First-principles data

When ferroelectric LiTaO3 (space group R3c) (started as Cc) is calculated with PBEsol, the theoretical band gap is 3.69 eV. In experiments on it, the band gap is 4.7 eV.
When monoclinic titanium orthosilicate (TiSiO4) (space group C2) (+1.5% uniaxial strain along [001]) is calculated with PBEsol, the theoretical minimum direct band gap is 3.716 eV.
We ran PET-OMat-S+D3(BJ) (machine-learned potential) on Lu2Si2O7 (space group C2/m) (remark: without LO-TO splitting) and found that its top zone-centre optical mode is 1093 cm-1.
When tetragonal MgO4Sn3 (space group P4mm) is calculated with r2SCAN+rVV10 (remark: doubtful: the cell is unstable against strain in DFT), the elastic constant C11 is 118.0 GPa, the elastic constant C12 is 87.90 GPa, the elastic constant C13 is 11.98 GPa, the elastic constant C33 is 25.31 GPa and the elastic constant C44 is -15.20 GPa.
We ran rev-vdW-DF2 on monoclinic Ga3In3S2Se4 (space group Cm) and found that its electron band mass is 0.11 m0.
When trigonal Al2Cu (space group P-3m1) (-1% biaxial strain in the (0001) plane) is calculated with EAM (force field), the average volume per atom is 13.6 Å^3/atom. Experiment gives unstrained Al2Cu (I4/mcm) a volume of 14.96 Å³/atom (diffraction).
We ran PBEsol on orthorhombic silica (SiO2) (space group Ama2) (-2% biaxial strain in the (100) plane) and found that its static dielectric constant κ is 3.9. As measured, unstrained SiO2 (amorphous) has a static permittivity of 3.9 (298 K).
When spinel zinc rhodium oxide is calculated with r2SCAN, the average volume per atom is 11.1 Å^3/atom. As measured, ZnRh2O4 (Fd-3m) has a volume of 11.12 Å³/atom (diffraction).
We ran PBE on hexagonal Fe11Ni (space group P-6m2) (on the lattice of Ru11Ni) and found that its mean nearest-neighbour distance is 2.635 Å and its mean bond length between the Fe site and its 12 nearest neighbours is 2.682 Å.
When tetragonal Al2CaO6Zr (space group P4/mmm) is calculated with MACE-MPA-0+D3(BJ) (machine-learned potential), the elastic constant C44 is 140.3 GPa.
We ran PBE on rhombohedral Al2N7Sc5 (space group R-3m) (+3% uniaxial strain along [11-20]) and found that its E(ε) − E(0) is 9.668 meV per atom and its axial stress under uniaxial loading (tensile positive) is 9.675 GPa.
When orthorhombic CHf2Mo2N (space group Cmmm) (+2% biaxial strain in the (010) plane) is calculated with PBEsol, the longest Mo–neighbour distance in the first coordination sphere is 2.135 Å and the lattice strain Δd/d0 of the (010) planes is -1.683 %.
We ran TPSS on trigonal ClMn2P (space group P3m1) (spins alternating (0001) planes) and found that its electronic density of states near the Fermi level (within about 0.2 eV) is 0.553 states/eV per atom, its mean carrier speed at the Fermi energy is 1.909 10⁵ m/s, its spin polarisation in the vicinity of the Fermi level is -1.86 % and its maximum spin magnetic moment on a single atom is 3.521 μB.
We ran PBEsol on NaTl-type CdLi and found that its average volume per atom is 17.9 Å^3/atom.
When zinc blende aluminum arsenide (space group F-43m) is calculated with HSE06@PBE, the theoretical band gap is 2.14 eV. In experiments on it, the band gap is 2.17 eV (300 K, indirect).
When rhombohedral CHfN3Ti3 (space group R3m) (+2% biaxial strain in the (0001) plane) is calculated with PBE, the cell parameter a is 3.148 Å, the unit-cell edge length c is 29.68 Å, the density ρ is 7.356 g/cc, the mean nearest-neighbour distance is 2.183 Å, the minimum distance from C to its nearest neighbors is 2.185 Å and the longest C–neighbour distance in the first coordination sphere is 2.253 Å.
When ZnTe (space group F-43m) (-1.5% uniaxial strain along [110]) is calculated with PBE (remark: without LO-TO splitting), the top zone-centre optical mode is 171 cm-1. Experiment gives unstrained ZnTe (zinc blende, F-43m) a highest zone-centre phonon of 177 cm⁻¹ (single crystal, 300 K, off-resonance Raman).
We ran MACE-MPA-0 (machine-learned potential) on orthorhombic Ge4TaTi (space group F222) (+0.5% biaxial strain in the (100) plane) and found that its E(ε) − E(0) is 0.884 meV per atom and its average in-plane normal stress (+ tensile, − compressive) is 1.748 GPa.
When tetragonal AlMnRu2 (space group I4/mmm) (-2% biaxial strain in the (001) plane) is calculated with PET-OMat-S (machine-learned potential), the average volume per atom is 13.0 Å^3/atom.
We ran r2SCAN on cubic calcium fluoride and found that its theoretical band gap is 7.76 eV. Measurements on CaF2 (Fm-3m) find a band gap of 12.0 eV (fluorite).
When white tin (tin) (+1% biaxial strain in the (110) plane, other dimensions held) is calculated with r2SCAN+D3(BJ), the theoretical band gap is 0.00 eV. As measured, unstrained Sn (I41/amd) has a band gap of 0 eV (a metal, no gap).
When rhombohedral AsBiPbSn (space group R3m) is calculated with PET-MAD-S 1.6 (machine-learned potential), the average volume per atom is 37.1 Å^3/atom.
When ZrTiO4 (space group I-4m2) is calculated with PBE, the lowest Γ-point phonon frequency excluding acoustic modes (imaginary reported as negative) is -175.2 cm-1 and the average high-frequency dielectric constant is 5.559.
When monoclinic Cu7InO4 (space group P2/m) (+3% biaxial strain in the (100) plane) is calculated with PBE0, the theoretical minimum direct band gap is 2.165 eV.